DFT results

LDA gives Mn4Ni3Pd in Im-3m (+3% biaxial strain in the (111) plane) a volume per atom of 12.2 Å3/atom.

MACE-MPA-0 (machine-learned potential) predicts that Pb2SeSO6 in Pm has a volume per atom of 16.3 Å3/atom.

PET-OMat-S (machine-learned potential) predicts that TiVO4 in I-4m2 (+1.2% (110) biaxial strain) has a volume per atom of 11.7 Å3/atom.

PBEsol predicts that B2 MgPd has a volume per atom of 15.5 Å3/atom. Measurements on it find a volume of 15.78 Å³/atom (diffraction).

PBE predicts that Al2AsSb in R3m (+1.6% biaxial strain in the (10-10) plane) has a volume per atom of 27.4 Å3/atom.

SevenNet-l3i5 (machine-learned potential) predicts that holmium monoarsenide in Fm-3m (remark: not the ground state) has a volume per atom of 24.4 Å3/atom. When it is measured, the volume is 24.02 Å³/atom (diffraction).

PBE predicts that Sc3AlN4 in Pm has a volume per atom of 12.8 Å3/atom.

PBE+D3 predicts that Ca2O in R-3m has a volume per atom of 21.5 Å3/atom.

PBE gives Sr2ZrSnS6 in P-3m1 a volume per atom of 25.2 Å3/atom.

PBEsol gives Sr2TiHfO6 in P4/mmm a volume per atom of 12.8 Å3/atom.

LDA predicts that HfPbO4 in Cmmm has a volume per atom of 12.9 Å3/atom.

PET-OMAD-S (machine-learned potential) gives ordered Sc0.5Al0.5N in C2/m a volume per atom of 11.4 Å3/atom.

PBEsol predicts that Cr2O3 in R-3c (+1.5% uniaxial strain along [11-20]) has a volume per atom of 9.3 Å3/atom. Measurements on unstrained Cr2O3 (R-3c) find a volume of 9.64 Å³/atom (298 K, diffraction).

LDA predicts that NaInW2O8 in P2 has a volume per atom of 11.8 Å3/atom. Experiment gives NaInW2O8 (P2/c) a volume of 12.27 Å³/atom (diffraction).

PBE+D3(BJ) predicts that ordered SnS1.75Se0.25 in P3m1 (+1.2% (0001) biaxial strain) has a volume per atom of 23.2 Å3/atom.

r2SCAN predicts that RuPt in P-6m2 (at 8 GPa) has a volume per atom of 14.1 Å3/atom.